Simulation summary

L12 VPd₃ was studied in PBEsol, where its density of states within about 0.4 eV of the Fermi level equals 1.012 states/eV per atom, its spin polarisation near the Fermi level equals 73.68 % and its largest spin moment on one atom equals 1.237 μB.

Cr at the Zn position in zinc-blende ZnS (F-43m) (1 in 16) was studied in DD-RSH-CAM (remark: doubtful), where its computed widest gap near the Fermi level equals 2.391 eV and its computed gap between filled and empty levels equals 2.391 eV. Measurements on undoped ZnS (β, F-43m) find a band gap of 3.6 eV (0 K).

Within r2SCAN, Br at the S position (site 2 of 4) in Y₅S₇ (C2/m) (1 in 21) is found to have a lattice constant a of 12.92 Å, a lattice constant b of 3.802 Å, a lattice constant c of 11.62 Å, a mean distance from the doped site to its 4 nearest neighbours of 2.932 Å and a change in volume per atom of 0.654 %.

Fe at the Co position in CoPd₂Al₃ (P4/mmm) (1 in 4) was studied in SevenNet-l3i5 (machine-learned potential), where its substitution energy equals 0.29 eV.

Within PBEsol, Mo at the Nb position (next to 12 Nb, 1 Pd and 1 W) in Nb₆WPd (I4/mmm) (1 in 24) is found to have a substitution energy of -0.06 eV.

A sheet of YbOBr (P4/nmm) (3 layers) was studied in optB86b-vdW (remark: 4f levels left out), where its ionization potential equals 7.27 eV.

Within mBEEF, the (10-10) face of YPd₂Sn (P6₃/mmc) (11.8 Å film) is found to have a computed band gap of 0.00 eV. Experimentally, bulk YPd2Sn (Fm-3m) has a band gap of 0 eV (a metal, no gap).

Within BLYP, the (100) surface of YPt2Si (Pnma) (10.9 Å film) is found to have a work function of 4.13 eV.

A neutral missing Y atom in Y₃O (P6₃22) (24-atom cell, Y-rich) was studied in MACE-MPA-0 (machine-learned potential), where its formation energy equals 1.66 eV.

The (110) face of Pd₄CuIn (C2/m) (10.4 Å film) was studied in HSE06, where its computed band gap equals 0.00 eV.

Within LDA, Sn at the Ta position in M'-YTaO₄ (P2/c) (1 in 4) (remark: doubtful: it includes the strain energy of another functional's geometry) is found to have a substitution energy of 7.43 eV.

A neutral missing Au atom (site 2 of 2) in KAuCl₄ (P2₁/c) (24-atom cell, from the pure elements) was studied in AM05 (remark: doubtful: it includes the strain energy of another functional's geometry), where its formation energy equals 2.64 eV.

Within r2SCAN, a neutral Al antisite on the Ni site (site 2 of 3) in CoPtNi₃Al₃ (Pm) (24-atom cell) is found to have a density of states within about 0.4 eV of the Fermi level of 0.499 states/eV per atom.

A neutral O vacancy (4-fold site) in BaSrAl4O8 (P-31m) (42-atom cell) was studied in DD-PBE0, where its computed widest gap near the Fermi level equals 5.556 eV and its computed gap between filled and empty levels equals 5.556 eV.

The (11-20) face of La₂RhAs₂ (P6₃/mmc) (8.5 Å film) was studied in rev-vdW-DF2, where its work function equals 3.70 eV.

Within r²SCAN+SOC, Ti₂RhPtCuAgAl₂ (I-4) is found to have a formation energy of -0.64 eV/atom.

Within PBEsol, Sn at the Zn position in CaZnIn₅ (P4/mmm) (1 in 4) is found to have a density of states within about 0.4 eV of the Fermi level of 0.377 states/eV per atom.

In substituting for Tl in MgTl2ZnF6 (P4/mmm) (12.5% In) was studied in HSE06, where its lattice constant a equals 5.847 Å, its lattice constant c equals 4.133 Å, its mean distance from the doped site to its 12 nearest neighbours equals 2.919 Å and its change in volume per atom equals -0.068 %.

Within HSE12s, the (001) face of Ir₂NiO₆ (P4₂/mnm) (13.9 Å film) is found to have a largest spin moment on one atom of 1.767 μB.

Within PBEsol, the (10-11) face of Ir₂Rh (P-3m1) (11.0 Å film) is found to have a density of states within about 0.2 eV of the Fermi level of 1.208 states/eV per atom.

Pt at the Cu position in PdCu₂In (P4/mmm) (1 in 16) was studied in r2SCAN, where its lattice constant a equals 3.885 Å, its lattice constant c equals 3.890 Å, its mean distance from the doped site to its 12 nearest neighbours equals 2.777 Å and its change in volume per atom equals 0.797 %.

The (100) face of SrAu₂SiSe₄ (I222) (16.4 Å film) was studied in HSE06, where its ionization potential equals 5.55 eV.

A neutral Cr antisite on the Nb site in Nb₂Cr₃Si (R-3m) (24-atom cell, from the pure elements) was studied in r2SCAN, where its formation energy equals 1.46 eV.

Within r²SCAN50, a neutral As-on-P antisite (site 1 of 3) in Al4GaP3As2 (Cm) (30-atom cell) is found to have a computed widest gap near the Fermi level of 4.101 eV and a computed gap between filled and empty levels of 4.101 eV.